Simulation summary

HSE06+D3 run on elemental nitrogen (space group Cmcm, No. 63), at a pressure of 4.5 GPa finished: calculated band gap = 8.55 eV; vs experimental value: N2 (Pa-3): optical gap = 8.5 eV (film, 6 K, VUV absorption)
DFT (r2SCAN) run on ReNbSe₄, freestanding sheet finished: valence band maximum below the vacuum level = 5.52 eV
DFT (r2SCAN) run on CuAg (space group P4/mmm, No. 123), -1% axial strain in the [100] direction finished: electronic DOS in a window of about ±0.2 eV centered on the Fermi energy = 0.273 states/eV per atom, strain energy = 0.406 meV per atom, σ (uniaxial, tension positive) = -0.800 GPa
hybrid DFT (HSE06) run on UCuGa (space group P63/mmc) finished: average volume per atom = 17.2 Å³ per atom